{"formula": "Cs2NpBr6", "sg": "Fm-3m", "xc": "DFT-PBEsol", "remark": "not the ground state", "volume [Å³ per atom]": 36.8}
{"formula": "B2 MnNi", "sg": "Pm-3m, #221", "case": "[001] axis strained uniaxially by -2%", "xc": "DFT-r2SCAN", "volume [Å³ per atom]": 12.4, "measured": "unstrained MnNi (Pm-3m): volume = 13.23 Å³/atom (diffraction)"}
{"formula": "CsKO2", "sg": "C2/c", "xc": "DFT-HSE06", "volume [Å³ per atom]": 23.2}
{"formula": "trigonal CaO6PPd", "sg": "P312, #149", "xc": "BLYP", "volume [Å³ per atom]": 12.1}
{"formula": "simple cubic phosphorus", "xc": "r²SCAN+rVV10", "volume [Å³ per atom]": 14.3, "measured": "P (Cmce): volume = 19.03 Å³/atom (293 K, diffraction)"}
{"formula": "monoclinic Ag2CdGeSe3Te", "sg": "Cm, #8", "case": "[100] axis strained uniaxially by +0.5%", "xc": "DFT-HSE06", "volume [Å³ per atom]": 28.0}
{"formula": "Ru3CoCu6Al2", "sg": "Cm", "case": "+3% uniaxial strain along [010]", "xc": "DFT-r2SCAN", "remark": "doubtful", "volume [Å³ per atom]": 12.5}
{"formula": "monoclinic BaSr2Te4Zn", "sg": "P2/m, #10", "xc": "WC", "volume [Å³ per atom]": 34.3}
{"formula": "rhombohedral AsB2Bi", "sg": "R3m, #160", "xc": "DFT (LDA)", "volume [Å³ per atom]": 16.4}
{"formula": "monoclinic C2HfMoN2Ti2", "sg": "C2, #5", "case": "Imm2 ordering", "xc": "PET-OMat-S (machine-learned potential)", "volume [Å³ per atom]": 10.6}
{"formula": "MoWO6", "sg": "P4mm", "xc": "SevenNet-l3i5 (machine-learned potential)", "volume [Å³ per atom]": 14.5}
{"formula": "tetragonal ordered Si0.5Ge0.5", "sg": "P-4m2, #115", "case": "(100) in-plane biaxial strain of +1.5%", "xc": "PET-OMat-S (machine-learned potential)", "volume [Å³ per atom]": 22.5}